Calculated properties

Calculations on NbO$_4$Ta (Pmmm) (+0.5% uniaxial strain along [010]) with r2SCAN meta-GGA yield a volume of 11.8 Å^3/atom.
With GGA-PBEsol, we obtain for marcasite-type nickel diantimonide a volume of 20.6 Å^3/atom. Experiment gives it a volume of 20.95 Å³/atom (diffraction).
Calculations on N$_2$O$_3$Zr$_3$ (Cmc2$_1$) with GGA-PBEsol yield a volume of 14.2 Å^3/atom.
With GGA-PBE, we obtain for CuTa (C2/m) (+2% biaxial strain in the (010) plane) a volume of 15.8 Å^3/atom.
With GGA-PBE, we obtain for Cd$_6$S$_5$Te (P3m1) a volume of 28.1 Å^3/atom.
With PBE+U, we obtain for CrInMg$_4$O$_7$ (P6$_3$/mmc) a volume of 12.2 Å^3/atom.
With TPSS, we obtain for BaSrSnTiO6 (Pmm2) a volume of 13.3 Å^3/atom.
Calculations on Al$_2$BaO$_6$Sn (R32) (at 4 GPa) with GGA-PBE yield a volume of 11.1 Å^3/atom.
With PET-OMat-S (machine-learned potential), we obtain for GeIrNiSi (P2$_1$/m) a volume of 14.3 Å^3/atom.
Calculations on ferroelectric orthorhombic hafnium oxide with GGA-PBE yield a volume of 11.4 Å^3/atom. Experiment gives HfO2 (P21/c) a volume of 11.53 Å³/atom (diffraction).
Calculations on N$_5$TiZr$_4$ (Immm) with r2SCAN meta-GGA yield a volume of 11.6 Å^3/atom.
With PET-MAD-S 1.6+D3(BJ) (machine-learned potential), we obtain for S$_3$SeSn$_2$ (P3m1) (+1% biaxial strain in the (0001) plane) a volume of 24.0 Å^3/atom.
Calculations on SnGe (R3m) with MACE-MPA-0 (machine-learned potential) yield a volume of 29.4 Å^3/atom.
Calculations on SiO2 (Cc) with Tersoff (force field) yield a volume of 15.8 Å^3/atom. When it is measured, the volume is 14.65 Å³/atom (diffraction).
With GGA-PBEsol, we obtain for Hf$_3$Se$_8$Sn (P$\bar{4}$) a volume of 30.8 Å^3/atom.
With GGA-PBE, we obtain for defect chalcopyrite zinc gallium selenide a volume of 25.1 Å^3/atom.
Calculations on MoS$_2$Se$_2$Ti (P3m1) with DFT-LDA yield a volume of 18.4 Å^3/atom.
With rev-vdW-DF2, we obtain for O$_4$SiSn (Cmmm) (+0.75% biaxial strain in the (001) plane) a volume of 10.4 Å^3/atom.
With SevenNet-l3i5 (machine-learned potential), we obtain for KCuI3 (P63/mmc) a volume of 36.0 Å^3/atom.
With GGA-PBE, we obtain for tungsten trisulfide (Imma) a volume of 19.7 Å^3/atom.
With rev-vdW-DF2, we obtain for BN$_2$Sc (P$\bar{6}$m2) a volume of 14.2 Å^3/atom.
With SevenNet-0 (machine-learned potential), we obtain for AlGaP$_2$ (P$\bar{4}$m2) a volume of 20.9 Å^3/atom.
Calculations on CsCl-type GaIr (Pm$\bar{3}$m) with vdW-DF-cx yield a volume of 14.1 Å^3/atom. Measurements on it find a volume of 13.55 Å³/atom (diffraction).
Calculations on Na3OCl (Pm-3m) with GGA-PBE yield a volume of 18.7 Å^3/atom. When it is measured, the volume is 18.18 Å³/atom (diffraction).
With MACE-MPA-0 (machine-learned potential), we obtain for Hf2VN3 (P2/m) (+2.4% biaxial strain in the (001) plane) a volume of 11.2 Å^3/atom.
Calculations on Al$_2$LaO$_6$Y (I$\bar{4}$2m) (+0.8% biaxial strain in the (001) plane) with GGA-PBEsol yield a volume of 10.5 Å^3/atom.
Calculations on Hf2ZrO6 (I4/mmm) with r2SCAN meta-GGA yield a volume of 10.8 Å^3/atom.
Calculations on rock-salt BaO (Fm-3m) (at 1 GPa) with PET-MAD-S 1.6+D3(BJ) (machine-learned potential) yield a volume of 20.8 Å^3/atom.
With PET-MAD-S 1.6 (machine-learned potential), we obtain for HfVRe (Imma) a volume of 16.5 Å^3/atom.
Calculations on PtNi (P-3m1) with GGA-PBEsol yield a volume of 13.1 Å^3/atom.
With GGA-PBEsol, we obtain for manganese sulfide (I$\bar{4}$m2) a volume of 19.3 Å^3/atom. Experiment gives MnS (F-43m) a volume of 21.95 Å³/atom (diffraction).
Calculations on AsIMg$_2$ (R3m) with vdW-DF2 yield a volume of 34.8 Å^3/atom.